Compound & Theory & Volume per atom [A^3/atom] & measured \\
\hline
alpha-tin & DFT (r2SCAN) & 35.4 & volume 34.19 Å³/atom (diffraction) \\
half-Heusler titanium cobalt antimonide & rVV10 & 17.3 & - \\